DFT results

Task: estimate the DFT (LDA) result for InN.
Answer: atomic volume 15.0 Å³ per atom
In experiments on it, the volume is 15.39 Å³/atom (diffraction).